Computed values

At the B3LYP level, a sheet of 2H-WTe2 (space group P63/mmc) (3 layers) shows a computed bandgap energy of 1.8 eV. As measured, WTe2 (1T', 6-layer polytype) has a band gap of 0.06 eV (quantum spin Hall monolayer on bilayer graphene/6H-SiC, ARPES).

At the PBEsol level, the (001) face of galena (PbS) (space group No. 225) (9.0 Å film) shows a computed bandgap energy of 0.9 eV. Measurements on bulk PbS (Fm-3m) find a band gap of 0.4 eV (298 K).

At the HSE03 level, the (11-20) face of rhombohedral ordered HgSe0.5Te0.5 (space group No. 160) (9.1 Å film) shows a computed bandgap energy of 1.1 eV.

According to PBE0@PBE, A-type La2O3 (remark: doubtful) has a computed bandgap energy of 6.5 eV. As measured, it has a band gap of 5.4 eV.

According to PBE, Ga5N4As (space group Cm) has a computed bandgap energy of 0.0 eV.

At the PBE level, the (100) surface of NbMoPd2Si2 (space group Pmn21) (3.7 Å film) shows a computed bandgap energy of 0.0 eV.

According to r²SCAN+D3(BJ)-ATM, theta-Al2O3 has a computed bandgap energy of 5.6 eV. In experiments on it, the band gap is 7.4 eV (θ).

According to r²SCAN+rVV10, rhombohedral BiCrO3 (space group No. 155) has a computed bandgap energy of 1.0 eV. Experiment gives BiCrO3 (monoclinic distorted perovskite, C2/c) a band gap of 1.4 eV (powder, soft X-ray emission and absorption).

At the PBEsol level, a 2D sheet of MoReS4Se4W2 shows a computed bandgap energy of 0.0 eV.

At the LDA level, the (010) surface of CaZrGa2Pb2 (space group Amm2) (6.5 Å film) shows a computed bandgap energy of 0.0 eV.

At the r²SCAN level, a 2D sheet of ordered Hf0.5Zr0.5Se0.75S0.25Te (remark: doubtful: the gap is so narrow that the bands may be crossed or inverted) shows a computed bandgap energy of 0.1 eV.

At the PBE level, the (10-10) face of hexagonal ordered Hg0.5Zn0.5Se (space group No. 186) (3.7 Å film) shows a computed bandgap energy of 1.1 eV.

At the r²SCAN level, the (11-20) face of wurtzite TeZn (space group No. 186) (8.6 Å film) shows a computed bandgap energy of 2.6 eV. In the lab, TeZn (P63mc) shows an optical gap of 3.13 eV (nanostructure, 1.5 nm, (11-20) face, UV-Vis absorption).

At the PBEsol level, a (110) film of HgMgS2 (about 11 Å thick ({100} on the underlying cubic axes)) shows a computed bandgap energy of 0.0 eV.

At the HSE06 level, HfSnSi2O8 (space group I-4m2) shows a computed bandgap energy of 4.4 eV.

At the PBE0@PBE level, wurtzite BeO shows a computed bandgap energy of 10.2 eV. Measurements on it find a band gap of 10.5 eV (wurtzite, approximate value).

At the HSE06 level, a sheet of CrSiTe3 (space group R-3) (2 layers) shows a computed bandgap energy of 1.0 eV. In experiments on bulk CrSiTe3 (layered rhombohedral R-3), the band gap is 0.4 eV (single crystal, 300 K, UV-visible absorption).

According to RPBE, the (10-10) face of trigonal F6GeK2 (space group No. 164) (4.9 Å film) has a computed bandgap energy of 6.1 eV.

At the HSEsol level, a 2D sheet of monoclinic ordered W0.5Mo0.5Se1.75Te0.25 (space group No. 6) (2 layers) shows a computed bandgap energy of 1.6 eV.

At the PBEsol level, the (110) face of monoclinic ordered In0.5Ga0.5TlSe2 (space group No. 10) (10.2 Å film) (remark: doubtful: the gap is so narrow that the bands may be crossed or inverted) shows a computed bandgap energy of 0.0 eV.

According to HSE06@PBE, the (111) face of cubic Br6Cs2Sn (18.7 Å film) has a computed bandgap energy of 2.5 eV.

At the PBE level, the (010) surface of HfWCo2Si2 (space group Pmc21) (14.1 Å film) shows a computed bandgap energy of 0.0 eV.

At the HSE06@PBE level, rhombohedral CaMgS2 (space group No. 166) shows a computed bandgap energy of 3.9 eV.

At the HSE06@PBE level, the (100) face of monoclinic AuI3Rb (space group No. 12) (17.6 Å film) shows a computed bandgap energy of 1.1 eV. In the lab, bulk AuI3Rb (distorted double perovskite, monoclinic, C2/m) shows a band gap of 1.11 eV (powder absorption spectroscopy).

According to HSE06@PBE, a 2D sheet of monoclinic Ge2P3Si (space group No. 8) (1 layer) has a computed bandgap energy of 2.5 eV.

According to HSE06, the (110) face of tiemannite (HgSe) (8.7 Å film) has a computed bandgap energy of 1.3 eV. In the lab, bulk HgSe (F-43m) shows a band gap of 0.0 eV (zero-gap material).

According to HSE06@PBE, the (001) face of B1 ClRb (6.7 Å film) has a computed bandgap energy of 6.0 eV. When bulk ClRb (NaCl type, Fm-3m) is measured, the band gap is 8.2 eV.

At the PW91 level, the (110) face of Heusler GeMnRh2 (4.3 Å film) shows a computed bandgap energy of 0.0 eV.

According to HSE06@PBE, orthorhombic Ga3PSb2 (space group No. 44) has a computed bandgap energy of 0.8 eV.

According to r²SCAN0, Ga2ScInO6 (space group R3) has a computed bandgap energy of 5.7 eV.

At the PBEsol level, monoclinic B6Mg2Mn (space group No. 12) shows a computed bandgap energy of 0.0 eV.

According to vdW-DF-C09, the (010) face of monoclinic HgPd2Pt (space group No. 12) (5.8 Å film) has a computed bandgap energy of 0.0 eV.